Calculated properties

GaCuO₂ (space group No. 156), at p = 4 GPa
functional: PBE
mean Fermi velocity: 1.245 10⁵ m/s
spin polarisation near the Fermi level: -23.14 %
largest spin moment on one atom: 0.105 μB

BaGe (space group No. 63)
functional: LDA
remark: doubtful
mean Fermi velocity: 3.421 10⁵ m/s

InLi (space group No. 166)
functional: optB88-vdW
remark: doubtful
mean Fermi velocity: 8.179 10⁵ m/s

Sn₃Au (space group No. 221)
functional: rSCAN
mean Fermi velocity: 9.504 10⁵ m/s

GeTiCSn (space group P3m1), on the lattice of GeSiCSn
functional: AM05
mean Fermi velocity: 1.907 10⁵ m/s

hcp Ti, uniaxially strained by +0.5% along [11̄00]
functional: PBE
remark: doubtful
mean Fermi velocity: 2.527 10⁵ m/s

PbHgSe2 (space group R-3m)
functional: PBE
mean Fermi velocity: 4.483 10⁵ m/s

L12 Co₃Ta (space group No. 221), at p = 5 GPa
functional: PBEsol
mean Fermi velocity: 2.793 10⁵ m/s
enthalpy relative to the R-3m structure: 4.81 meV/atom

S (space group No. 51)
functional: PBE
remark: doubtful
mean Fermi velocity: 8.571 10⁵ m/s

MnTe (space group No. 194), at p = 6 GPa
functional: PBEsol
mean Fermi velocity: 2.452 10⁵ m/s
largest spin moment on one atom: 2.843 μB
measured: MnTe (P63/mmc): ordered moment = 4.62 μB (for Mn, at 2 K, by neutron diffraction, on a single crystal)

TaN (space group No. 186)
functional: LDA
remark: doubtful
mean Fermi velocity: 3.367 10⁵ m/s

Sn (space group Pm-3m)
functional: PBEsol
mean Fermi velocity: 13.37 10⁵ m/s
shear modulus (Hill average): 15.54 GPa
Young's modulus (Hill average): 42.55 GPa
elastic constant C11: 134.0 GPa
elastic constant C12: 14.16 GPa
elastic constant C44: 3.23 GPa
measured: Sn (I41/amd): shear modulus = 18.4 GPa (cast), Young's modulus = 45 GPa (approximate)

ZrSe2 (space group Fm-3m)
functional: PBEsol
mean Fermi velocity: 3.519 10⁵ m/s

InMg (space group No. 187)
functional: LDA
remark: doubtful
mean Fermi velocity: 11.67 10⁵ m/s

ScAlAs2 (space group P4/mmm)
functional: WC
mean Fermi velocity: 5.901 10⁵ m/s

AlB2-type HoB₂, +1% (0001) biaxial strain
functional: LDA
mean Fermi velocity: 0.522 10⁵ m/s
largest spin moment on one atom: 4.025 μB

Al₂CuNi (space group No. 160)
functional: PBE
remark: doubtful
mean Fermi velocity: 4.998 10⁵ m/s

AlLaPAs (space group No. 156), same cell size and shape as InAlPAs
functional: LDA
mean Fermi velocity: 3.843 10⁵ m/s

Ga₂Li (space group No. 191)
functional: PBEsol
remark: doubtful
mean Fermi velocity: 9.068 10⁵ m/s

alpha-Co (space group No. 194), +2% (0001) biaxial strain
functional: PBEsol
remark: doubtful
mean Fermi velocity: 3.415 10⁵ m/s
energy relative to the unstrained cell: 12.08 meV/atom

Cu (space group No. 139)
functional: AM05
remark: doubtful
mean Fermi velocity: 10.74 10⁵ m/s

Heusler SnCo₂Ti, +2% [110] uniaxial strain, lateral dimensions fixed
functional: PBEsol
mean Fermi velocity: 2.784 10⁵ m/s
largest spin moment on one atom: 1.025 μB
energy relative to the unstrained cell: 4.663 meV/atom
uniaxial stress, positive in tension: 5.804 GPa
measured: unstrained SnCo2Ti (Fm-3m): ordered moment = 1.03 μB (for Co, Moment per Co)

BiCuNiAg (space group No. 156), same cell size and shape as AgAuCuBi
functional: PBEsol
remark: doubtful
mean Fermi velocity: 5.643 10⁵ m/s

SnTa (space group No. 164)
functional: PBE
mean Fermi velocity: 3.776 10⁵ m/s

TaNbP2 (space group Pmm2), +3.6% shear strain between [001] and [010]
functional: PBEsol
remark: doubtful
mean Fermi velocity: 3.360 10⁵ m/s

Ru₂NbTi (space group No. 225)
functional: LDA
mean Fermi velocity: 3.392 10⁵ m/s

Fe₂PBr (space group No. 166), at p = 6 GPa
functional: revTPSS
mean Fermi velocity: 1.967 10⁵ m/s
largest spin moment on one atom: 0.990 μB

NbVCB (space group No. 160)
functional: r²SCAN
mean Fermi velocity: 3.844 10⁵ m/s

SnInAu₂ (space group No. 123)
functional: r2SCAN+rVV10
mean Fermi velocity: 12.00 10⁵ m/s

CuNi (space group No. 187)
functional: r²SCAN
mean Fermi velocity: 3.741 10⁵ m/s

CdZnSe2 (space group R-3m)
functional: PBEsol
mean Fermi velocity: 4.123 10⁵ m/s

NaCl-type CeO, -1.5% (111) biaxial strain
functional: PBE+SOC
mean Fermi velocity: 1.623 10⁵ m/s